Calculated properties

According to HSE06, Na₂SnO₂ (#15) has a calculated least direct gap of 3.04 eV.
According to r2SCAN, YSbP4 (P21/m) has an energy of formation of -0.54 eV per atom.
At the a learned potential, harmonic, on a structure that the potential relaxed and DFT didn't level, MgRhGe (Pnma) (element: Ge) shows a lowest optical phonon at Γ (negative if imaginary) by a learned potential of 78 cm⁻¹, a highest phonon at Γ without the LO shift by a learned potential of 283 cm⁻¹, a lowest phonon among the waves that double the cell (negative if imaginary) by a learned potential of 48 cm⁻¹, a most imaginary phonon (negative, or 0 if there is none) by a learned potential of 0 cm⁻¹, a top of the phonon spectrum by a learned potential of 299 cm⁻¹ and a mean phonon frequency by a learned potential of 182 cm⁻¹.
According to r2SCAN+rVV10, BiAlF6 (R-3) has a net moment of 0.00 μB per atom.
According to r2SCAN+rVV10, averaged at 300 K, NaCl-type TlBr has a mean hole mass of 0.42 mₑ. Experimentally, TlBr (cubic, Pm-3m) has a hole mass of 0.7 m_e (polaron).
According to r2SCAN, LiCuZrS3 (Cmcm) has an energy of formation of -1.36 eV per atom.
According to Boltzmann equation in PET-MAD (on a structure that the potential relaxed and DFT didn't), Rb₂LuScO₄ (#10) (temperature: 300) has a mean lattice thermal conductivity at 300 K by the Boltzmann equation in a learned potential of 5.60 W/(m K), a lattice thermal conductivity in its best direction at 300 K by the Boltzmann equation in a learned potential of 6.70 W/(m K), a lattice thermal conductivity in its worst direction at 300 K by the Boltzmann equation in a learned potential of 4.50 W/(m K), a ratio of the best direction's lattice thermal conductivity to the worst's at 300 K by the Boltzmann equation in a learned potential of 1.48, a mean lattice thermal conductivity with one isotope of each element at 300 K by the Boltzmann equation in a learned potential of 5.60 W/(m K) and a mean width of the phonons, as a share of their frequency, at 300 K by the Boltzmann equation in a learned potential of 2.8 %.
At the r2SCAN level, Sr₃MoO₆ (#148) shows an electronic permittivity by r2SCAN of 4.20.
At the r2SCAN level, CuAl (#221) shows a volume of 12.9 Å³ per atom. As measured, CuAl (C2/m) has a volume of 14.03 Å³/atom (diffraction).
According to r2SCAN, LaRhP (#109) has a density of 7.32 g/cm³, an energy above competing phases of -19 meV/atom and a states at Fermi level of 0.53 per eV per atom.
At the linear response in r2SCAN level, Li₃B₂ (#166) shows an electron-phonon coupling λ of 0.44.
At the r2SCAN level, TbBiNb₂O₈ (#3) (remark: without LO-TO splitting) shows a top optical phonon of 773 cm⁻¹.
According to r2SCAN, LaW₃O₉ (#164) has a root-mean-square Fermi velocity of 6.91 10⁵ m/s.
According to r2SCAN, BaPtSb (#194) has a volume of 29.9 Å³ per atom.
According to r2SCAN, LiIrSn₄ (#140) has a mean absorption of a small sphere in water from 700 to 1350 nm of 2.3 μm² per μm³ and a mean absorption of a small sphere in water from 400 to 700 nm of 9.7 μm² per μm³.
According to r2SCAN, Ba₇Ga₂(PO₄)₆ (#146) has a density of 4.44 g/cm³, an energy above competing phases of 25 meV/atom and a cohesive energy of 5.69 eV/atom.
At the r2SCAN+rVV10 level, Sc(SCN)S (#59) shows a calculated least direct gap of 1.99 eV.
According to r2SCAN, for the best-conducting or the mean polarisation, MoI₂F₆ (#69) has an energy of the lowest plasmon for the best-conducting or the mean polarisation of 3.63 eV.
At the HSE06 level, AgPtO₃ (#65) shows an energy of formation of -0.24 eV per atom.
At the a learned potential, harmonic, on a structure that the potential relaxed and DFT didn't level, LiCa₃SbO₆ (#167) (element: Sb) shows a lowest optical phonon at Γ (negative if imaginary) by a learned potential of 122 cm⁻¹, a highest phonon at Γ without the LO shift by a learned potential of 733 cm⁻¹, a lowest phonon among the waves that double the cell (negative if imaginary) by a learned potential of 42 cm⁻¹, a most imaginary phonon (negative, or 0 if there is none) by a learned potential of 0 cm⁻¹, a top of the phonon spectrum by a learned potential of 762 cm⁻¹ and a mean phonon frequency by a learned potential of 335 cm⁻¹.
At the r2SCAN level, NaTl₂GaF₆ (#166) shows an energy of formation of -2.59 eV per atom.
According to r2SCAN, of the electrons alone, at long wavelengths, Na₄Ba₅W₇O₂₈ (#81) has a refractive index of 1.751 and a birefringence of 0.013.
At the r2SCAN+rVV10 level, Sb2As2S5I2 (C2) shows a volume of 28.3 Å³ per atom.
According to HSE06, trigonal Rb₂GeF₆ has a static permittivity of 7.4.
At the r2SCAN+rVV10 level, half-Heusler HfIrSb (remark: without LO-TO splitting) shows a top optical phonon of 179 cm⁻¹.
At the Boltzmann equation in r2SCAN level, Ra₂TiO₄ (#14) (temperature: 300) shows a mean lattice thermal conductivity in r2SCAN at 300 K of 0.86 W/(m K), a lattice thermal conductivity in its worst direction at 300 K by the Boltzmann equation in r2SCAN of 0.72 W/(m K), a ratio of the best direction's lattice thermal conductivity to the worst's at 300 K by the Boltzmann equation in r2SCAN of 1.47, a mean width of the phonons, as a share of their frequency, at 300 K by the Boltzmann equation in r2SCAN of 7.2 % and a share of the lattice thermal conductivity that is tunnelling between modes at 300 K by the Boltzmann equation in r2SCAN of 37 %.
At the r2SCAN+rVV10 level, C₂H₁₂B₁₀ (#12) shows an energy of formation of -0.16 eV per atom.
According to the Bethe-Salpeter equation (on r2SCAN's bands), C₃SeCl (#28) has a binding energy of the lowest singlet exciton by the Bethe-Salpeter equation of 0.562 eV, a height of the first bright exciton above the lowest singlet of 0.000 meV and a height of the lowest singlet exciton above the lowest triplet of 619.3 meV.
According to rev-vdW-DF2, GeTe₃I₂ (#166) has an energy of formation of -0.12 eV per atom.
At the HSE06 level, Rb₂Al₂Sb₂O₇ (#164) shows an energy of formation of -2.19 eV per atom.
At the HSE06 level, Tl3Bi3Te2Se4 (P-3m1) shows a calculated band gap of 0.50 eV.
According to r2SCAN, BaLaOs₂N₄ (#139) has an energy of formation of -0.65 eV per atom.